Calculated properties

Calculations on ordered W₀.₅Mo₀.₅Se₁.₅Te₀.₅ (P3m1, no. 156) (-3% uniaxial strain along [1-100]) with PBE+D3(BJ) yield a calculated minimum direct band gap of 1.105 eV.
With PBE, we obtain for AlSb (Pmmn) (+0.8% biaxial strain in the (100) plane) a calculated band gap of 0.00 eV. In experiments on unstrained AlSb (F-43m), the band gap is 1.6 eV.
Calculations on rock-salt NaBr (Fm-3m) with r2SCAN+D3(BJ)-ATM (remark: without LO-TO splitting) yield a highest optical phonon frequency at Γ of 147 cm^-1. Experiment gives NaBr (Fm-3m) a highest zone-centre phonon of 135 cm⁻¹ (film, far-infrared transmission).
Calculations on C₇Si₅ (Amm2, no. 38) (at 0.5 GPa) with rev-vdW-DF2 yield an electronic DOS in a window of about ±0.4 eV centered on the Fermi energy of 0.243 states/eV per atom.